First-principles data

Task: estimate the PET-OMat-S (machine-learned potential) result for Ti6PdSn (space group R-3).
Answer: volume per atom 17.0 A^3/atom

In the lab, unstrained SiO2 (C2221) shows a volume of 15.08 Å³/atom (diffraction).
Q: What does PET-OMat-S (machine-learned potential) give for orthorhombic tridymite (silica) (space group C222_1) (+2% uniaxial strain along [100])?
A: The volume per atom is 16.0 A^3/atom.

Q: What does MACE-MPA-0 (machine-learned potential) give for CaSnCl6 (space group P312)?
A: The volume per atom is 28.0 A^3/atom.

Task: estimate the CHGNet 0.3.0 (machine-learned potential) result for Rh3Ni (space group P6_3/mmc) (at 8 GPa).
Answer: volume per atom 13.0 A^3/atom

Task: estimate the r²SCAN+SOC result for BaCaTaNbO6 (space group F-43m) (+1% uniaxial strain along [001]).
Answer: volume per atom 13.4 A^3/atom

Q: What does r²SCAN give for Pt6GaSn (space group Fm-3m) (at 12 GPa)?
A: The volume per atom is 15.0 A^3/atom.

Measurements on C14H8S2 (P21/c) find a volume of 11.02 Å³/atom (123 K, diffraction).
Task: estimate the r²SCAN+D3(BJ) result for C14H8S2 (space group P2_1/c).
Answer: volume per atom 10.8 A^3/atom

Q: What does MACE-MPA-0 (machine-learned potential) give for RuPt (space group P4/mmm)?
A: The volume per atom is 14.6 A^3/atom.

Q: What does r²SCAN give for CaNbO2 (space group R-3m)?
A: The volume per atom is 11.8 A^3/atom.

In the lab, CoSe2 (Pa-3) shows a volume of 16.76 Å³/atom (diffraction).
Q: What does GGA-PBEsol give for cobalt diselenide (CoSe2) (space group C2/m)?
A: The volume per atom is 16.5 A^3/atom.

Q: What does DFT-LDA give for SbBTe (space group R-3m)?
A: The volume per atom is 20.2 A^3/atom.

Task: estimate the MACE-MPA-0 (machine-learned potential) result for V2NiRh (space group Cmcm) (+1% uniaxial strain along [100]).
Answer: volume per atom 13.0 A^3/atom

Measurements on CH4N2S (P21/c) find a volume of 11.88 Å³/atom (diffraction).
Task: estimate the PET-MAD-S 1.6+D3(BJ) (machine-learned potential) result for thiourea (CH4N2S) (space group P2_1/c).
Answer: volume per atom 11.4 A^3/atom

Task: estimate the GGA-PBEsol result for RuCo8 (space group I4/mmm).
Answer: volume per atom 10.8 A^3/atom

Experiment gives MoGe2 (Pnma) a volume of 15.65 Å³/atom (diffraction).
Q: What does r²SCAN+SOC give for beta-MoGe2 (space group I4/mmm)?
A: The volume per atom is 15.0 A^3/atom.

Task: estimate the r²SCAN result for CaGaAl (space group P6_3/mmc) (remark: doubtful: it relaxed to a cell whose proportions differ from the given one's by over 8%).
Answer: volume per atom 22.7 A^3/atom

Task: estimate the N12 result for InGa3P2Sb2 (space group Cmm2) (-3% uniaxial strain along [100]).
Answer: volume per atom 24.8 A^3/atom

Q: What does PET-MAD-S 1.6 (machine-learned potential) give for Mo2VSi2 (space group P4/mbm) (-1.2% biaxial strain in the (001) plane)?
A: The volume per atom is 13.7 A^3/atom.

Task: estimate the r²SCAN+SOC result for CaLaSn4 (space group F-43m).
Answer: volume per atom 28.7 A^3/atom

Task: estimate the MACE-MPA-0 (machine-learned potential) result for Fe2Co9Pd (space group P3m1) (-1% uniaxial strain along [0001]).
Answer: volume per atom 11.6 A^3/atom

In the lab, CsAgBr2 (Cmcm) shows a volume of 33.86 Å³/atom (diffraction).
Task: estimate the r²SCAN result for CsAgBr2 (space group P4/nmm).
Answer: volume per atom 36.1 A^3/atom

Task: estimate the HSE result for Nb5Cu2 (space group I4/mmm).
Answer: volume per atom 16.4 A^3/atom

Task: estimate the rVV10 result for C2H6Cl5SeTa (space group Cmc2_1) (at 0.5 GPa).
Answer: volume per atom 16.4 A^3/atom

Q: What does GGA-PBEsol give for CuGe4Se3Te2 (space group I4mm) (at 4 GPa)?
A: The volume per atom is 20.8 A^3/atom.

Task: estimate the PET-MAD-S 1.6 (machine-learned potential) result for Cu2ZnGeTe4 (space group Ama2).
Answer: volume per atom 27.3 A^3/atom

Task: estimate the optB86b-vdW result for NbRu5PtAl5 (space group I-4m2).
Answer: volume per atom 13.9 A^3/atom

Q: What does rev-vdW-DF2 give for NbW3S2Se6 (space group P-6m2)?
A: The volume per atom is 20.2 A^3/atom.

Measurements on MnS2 (Pa-3) find a volume of 18.76 Å³/atom (diffraction).
Q: What does rev-vdW-DF2 give for manganese disulfide (MnS2) (space group Fmm2) (remark: doubtful: it relaxed to a cell whose proportions differ from the given one's by over 8%)?
A: The volume per atom is 16.1 A^3/atom.

Q: What does GGA-PBEsol give for FePbTeO6 (space group P-31m)?
A: The volume per atom is 14.9 A^3/atom.

Q: What does SevenNet-l3i5 (machine-learned potential) give for ordered Ta0.5Nb2.5Ir (space group P-4m2)?
A: The volume per atom is 17.4 A^3/atom.

Task: estimate the GGA-PBEsol result for ZnSnBi2 (space group Pmmn).
Answer: volume per atom 26.5 A^3/atom

As measured, C8H10N2O6 (P1) has a volume of 9.63 Å³/atom (293 K, diffraction).
Task: estimate the r²SCAN+D3(BJ) result for C8H10N2O6 (space group P1).
Answer: volume per atom 8.9 A^3/atom